First-principles data

BiCa3ClBr2 in P4/mmm by HLE16 => hole conductivity effective mass (directional harmonic mean) 0.445 m_0
Ba4Sb2S in I4/mmm by r2SCAN+SOC => hole conductivity effective mass (directional harmonic mean) 0.479 m_0
niobium dioxide in C2/m by DFT-HSE06 => volume per atom 13.4 Å^3/atom [experiment: NbO2 (I41/a): volume = 11.72 Å³/atom (diffraction)]
Mg4SSe2Te in Pmm2, at p = 2 GPa by DFT-PBEsol (remark: doubtful) => hole conductivity effective mass (directional harmonic mean) 0.629 m_0
C4Si in R3m, uniaxially strained by -2.4% along [0001] by DFT-r2SCAN => mean lateral strain ε_lat 0.264 %
C4Cl2F6Te in C2/c by rVV10 (remark: doubtful) => hole conductivity effective mass (directional harmonic mean) 3.130 m_0
aluminum tetraoxycarbide in Cmc2_1, (001) biaxial strain, ε∥ = +2%, ε⊥ = 0 by DFT-HSE06 => calculated band gap 5.04 eV
Ni8N in Fm-3m, spin-polarized, FM by DFT-PBEsol => net spin moment 0.25 Bohr magnetons per atom
SnPdCuAg in Pmmm by DFT-HSE06 (remark: doubtful: it includes the strain energy of another functional's geometry) => formation energy from the elements -0.25 eV/atom
GaAl3O4 in C2 by HSE06+BSE => median photon energy hν for optical transitions 6.318 eV
SrKSb in P4/nmm by DD-RSH-CAM => strong-absorption onset (α = 10 μm⁻¹) 2.498 eV, optical reflectivity at a wavelength of 589 nm 23.75 %, refractive index at 589 nm 2.901, optical extinction coefficient at a wavelength of 589 nm 0.029, refractive index at 193 nm 0.694, optical extinction coefficient at a wavelength of 193 nm 1.300
Ti3C2N in Immm, at 9 GPa by DFT-r2SCAN => D(E) averaged from about 0.2 eV below to about 0.2 eV above EF 0.240 states/eV per atom
SnCdPb2Se2S2 in Pm, (100) plane strained biaxially by -0.8% by SOGGA11 => volume per atom 24.8 Å^3/atom
Ag4CuAu4 in I-42m by DFT-r2SCAN => volume per atom 18.1 Å^3/atom
Li3ClI2 in Imm2 by PBEsol+D3(BJ) => formation energy from the elements -1.67 eV/atom
MgTiN2 in Pnma by DFT-PBEsol => effective mass of electrons 0.66 m_0